Computed values

Q: What does HSE06@PBE give for anti-PbCl2-type Rb2S?
A: The theoretical min. direct gap is 3.114 eV.

Task: estimate the DFT (PBE) result for Mg2Pt [Fm-3m, cubic].
Answer: E_form -0.61 eV atom⁻¹
Measurements on Mg2Pt (I4/mcm) find a formation enthalpy of -195.6 kJ/mol (powder, 298 K, solution calorimetry in tin).

Q: What does DFT (PBE) give for AlNiNb [Amm2, orthorhombic]?
A: The E_form is -0.43 eV atom⁻¹.

Task: estimate the DFT (r2SCAN) result for Cr3TaSi4 [R3, rhombohedral].
Answer: volume per atom 12.9 A^3/atom